[RPBE] Co4Mn2TiSb (P4/mmm), 1 + 1 superlattice: magnetic moment per atom = 1.36 Bohr magnetons per atom
[DFT (PBE)] Co3SiGe (P3m1, no. 156), 2 + 2 superlattice: magnetic moment per atom = 0.32 Bohr magnetons per atom
[LDA+U] GdGeSn (I-4m2, no. 119): magnetic moment per atom = 2.39 Bohr magnetons per atom
[DFT (PBE)] rutile vanadium dioxide: magnetic moment per atom = 0.33 Bohr magnetons per atom
[r2SCAN meta-GGA] Co2PdPtNi2 (P3m1, no. 156), 2 + 2 superlattice: magnetic moment per atom = 1.02 Bohr magnetons per atom
[DFT (PBEsol)] Co2Pt2CuNi (Pmn2_1, no. 31), 2 + 2 superlattice: magnetic moment per atom = 0.83 Bohr magnetons per atom
[DFT (PBE)] FeMnB2 (Pmn2_1, no. 31): magnetic moment per atom = 0.80 Bohr magnetons per atom [experimental value: FeMnB2 (alloy, Pnma): saturation moment per atom 0.6816 μB (magnetometry)]
[DFT-LDA] NiClBr, sheet, two layers, turned 180°, Cl over Ni: magnetic moment per atom = 0.67 Bohr magnetons per atom
[DFT (PBE)] Pd2Fe2CoPtNi2 (Pmmm, no. 47), 1 + 1 superlattice: magnetic moment per atom = 1.28 Bohr magnetons per atom
[SCAN] CoCuIn (P3m1): magnetic moment per atom = 0.47 Bohr magnetons per atom
[PBE+D3(BJ)] VSnSe4 (P-3m1): magnetic moment per atom = 0.18 Bohr magnetons per atom
[TPSS] TiCrN2 (P4/mmm, no. 123): magnetic moment per atom = 0.62 Bohr magnetons per atom